Q: What does r²SCANh give for AgHg$_2$BS$_4$ [Pmn2$_1$]?
A: The formation energy is -0.30 eV atom⁻¹.

Task: estimate the r2SCAN result for Zr$_5$Si$_3$N [P6$_3$/mcm].
Answer: square root of the Fermi-surface average of v_F² 3.68 10⁵ m/s, plasma frequency for light polarized along a 2.24 eV, plasma frequency ω$_p$ along b 2.24 eV and plasma energy along the c direction 3.27 eV

Task: estimate the HSE06 result for Cu$_2$InGaS$_4$ [I$\bar{4}$].
Answer: calculated energy gap 1.67 eV

Task: estimate the Meep, on PBEsol result for face-centered tetragonal In (gap: HSE06, wavelength: 365, period: 100, width: 30, height: 150).
Answer: wire grid polarizer contrast ratio at 365 nm 25.7 dB and wire grid polarizer transmission (365 nm) 87 %

Q: What does r2SCAN give for the (211) surface of TaNb4Ge3 [I4/mcm]?
A: The work function φ is 4.29 eV.

Q: What does r2SCAN give for Ti2AlN [P63/mmc]?
A: The volumetric mass density is 4.35 g/cm^3, the energy relative to the most stable decomposition products is -41 meV atom⁻¹, the cohesive energy per atom is 5.73 eV atom⁻¹ and the DOS at E$_F$ is 0.46 per eV per atom.
Measurements on it find a density of 4.3 g/cm³ (hexagonal H phase, calculated from lattice parameters).

Task: estimate the r2SCAN result for SrY$_4$Mg$_5$ [P4/mmm] (remark: the magnetic order is undecided).
Answer: site magnetic moment (max.) 0.13 μ_B, saturation magnetic polarisation J$_s$ 0.01 T and spin polarization ratio at the Fermi energy (absolute value) 4 %

Q: What does r2SCAN give for Li3Al2 [R-3m]?
A: The resistivity ρ at 300 K is 10.5 uOhm cm.

Q: What does HSE06 give for CaGa$_4$O$_7$ [C2/c]?
A: The lattice thermal conductivity (LTC) along the highest-LTC direction, HSE06-BTE, 300 K is 11.00 W/(m K).

Task: estimate the Boltzmann equation in r²SCAN+U, with Ni's mass set to 184 result for Ni$_2$Mn$_3$O$_8$ [C2/m] (temperature: 300, mass of: Ni, mass: 184.0) (remark: without scattering by spins).
Answer: r2SCAN+U Boltzmann-transport lattice thermal conductivity κ$_{lat}$ at 300 K, averaged over x, y and z, with the mass of one element artificially changed 19.55 W/(m K), lattice thermal conductivity along the most conductive direction at 300 K from the Boltzmann transport equation (r2SCAN+U, atomic mass of one element changed) 24.20 W/(m K), lattice thermal conductivity along the least conductive direction at 300 K (BTE, r2SCAN+U, atomic mass of one element modified) 13.46 W/(m K), max/min anisotropy of κ$_{lat}$ at 300 K from the r2SCAN+U phonon BTE with mass substitution on one element 1.80, average isotopically pure lattice thermal conductivity at 300 K (BTE, r2SCAN+U, atomic mass of one element modified) 20.23 W/(m K) and a-axis lattice thermal conductivity at 300 K (BTE, r2SCAN+U, atomic mass of one element modified) 13.71 W/(m K)

Q: What does HSE06 give for NaInCl$_3$ [R3]?
A: The calculated energy gap is 3.46 eV.

Q: What does an optimally tuned hybrid (PBE-based, with a spin-orbit correction) give for ZnSc2O4 [Fd-3m]?
A: The calculated difference between the minimum direct gap and the fundamental gap with the optimally tuned hybrid functional is 0.00 eV.

Task: estimate the r²SCAN+U result for LuVO3 [Pnma].
Answer: net magnetization 0.40 μ_B/atom

Task: estimate the r2SCAN result for Cu$_2$GeS$_3$ [Imm2].
Answer: energy width of the hyperbolic regime 0.00 eV, CIELAB chroma 3, color coordinate L* 59, a* (redness/greenness) 3, b* (yellowness/blueness) -1 and α$_{sol}$ (flat surface) 71 %

Q: What does r2SCAN give for Ba$_4$Lu$_6$O$_{13}$ [Iba2]?
A: The cell volume per atom is 16.6 Å^3/atom.

Task: estimate the r²SCAN+U result for Ra$_2$Cu$_3$O$_5$ [Cmmm].
Answer: site magnetic moment (max.) 0.56 μ_B, saturation magnetic polarisation J$_s$ 0.00 T and energetic preference for ferromagnetism over the lowest-lying alternative ordering -143 meV per magnetic atom

Q: What does r²SCAN, with independent particles give for BaRuSi [P4/nmm]?
A: The film k at 193 nm is 1.25, the thin-film refractive index (n) at λ = 193 nm is 1.43 and the absorber thickness for OD = 3 at λ = 193 nm is 87 nm.

Q: What does r²SCANh, of the electrons alone, at long wavelengths give for hexagonal YGaO$_3$ [P6$_3$cm]?
A: The birefringence is 0.001 and the refractive index is 1.934.

Q: What does r2SCAN give for Ta$_2$Re [P$\bar{3}$m1]?
A: The formation energy is -0.29 eV atom⁻¹.

Q: What does the Bethe-Salpeter equation (on r²SCAN's bands) give for NdTa3O9 [P21/m] (gap: G0W0)?
A: The lowest singlet exciton binding energy from the Bethe–Salpeter equation is 0.399 eV, the energy difference ΔE between the first non-dark singlet state and the lowest singlet state is 0.000 meV and the exciton singlet–triplet splitting is 25.9 meV.

Task: estimate the r2SCAN result for the (11-22) surface of SrGeTeO6 [P312].
Answer: surface energy 1.03 J m⁻²

Q: What does r²SCAN+U give for Na$_4$CoO$_3$ [Cc]?
A: The formation energy is -1.42 eV atom⁻¹.

Task: estimate the Boltzmann equation in the hybrid HSE06 result for ZrSi$_2$O$_6$ [C2/c].
Answer: off-diagonal share of the phonon thermal conductivity at 300 K calculated with HSE06 3.36 %, anisotropy factor κ$_{lat}$(max)/κ$_{lat}$(min) at T = 300 K from the BTE with the HSE06 hybrid functional 1.59, HSE06-BTE phonon thermal conductivity at 300 K, minimised over all directions 8.15 W/(m K), mean fractional phonon linewidth ⟨Γ/ω⟩ at T = 300 K from HSE06 1.2 % and average κ$_L$ at 300 K (HSE06, BTE) 10.01 W/(m K)

Task: estimate the r2SCAN result for a (010)-oriented SrAuGa surface [Imm2].
Answer: surface energy 0.90 J m⁻²

Q: What does r2SCAN give for V$_3$CAs [Cmcm]?
A: The cell volume per atom is 12.0 Å^3/atom.
As measured, V3CAs (Cmcm) has a volume of 12.21 Å³/atom (diffraction).

Q: What does r2SCAN give for LaFeGe$_3$ [I4mm]?
A: The cell volume per atom is 19.2 Å^3/atom.
As measured, it has a volume of 19.01 Å³/atom (295 K, diffraction).

Q: What does r²SCAN+U give for distorted infinite-layer CaFeO$_2$?
A: The volumetric mass density is 4.15 g/cm^3 and the energy relative to the most stable decomposition products is 35 meV atom⁻¹.

Q: What does r2SCAN give for Li$_4$Sn [R$\bar{3}$m]?
A: The cell volume per atom is 18.0 Å^3/atom.

Task: estimate the r2SCAN result for Zr$_2$V$_3$Ni [P6$_3$/mmc].
Answer: square root of the Fermi-surface average of v_F² 2.24 10⁵ m/s, plasma frequency for light polarized along a 2.11 eV, plasma frequency ω$_p$ along b 2.11 eV and plasma energy along the c direction 3.12 eV

Task: estimate the r2SCAN result for Gd$_2$MoO$_6$ [P2$_1$2$_1$2$_1$] (remark: the magnetic order is undecided).
Answer: site magnetic moment (max.) 6.87 μ_B, saturation magnetic polarisation J$_s$ 0.00 T and energetic preference for ferromagnetism over the lowest-lying alternative ordering -1 meV per magnetic atom

Task: estimate the r²SCAN+rVV10 result for K$_5$CoO$_2$Se [P4/mmm].
Answer: volumetric mass density 2.53 g/cm^3, energy relative to the most stable decomposition products -16 meV atom⁻¹ and cohesive energy per atom 3.27 eV atom⁻¹

Task: estimate the perturbation theory (r²SCAN) result for Cu$_2$Ga$_2$Te$_3$S [C2].
Answer: clamped-ion permittivity ε$_∞$ used for AMSET transport calculations 10.8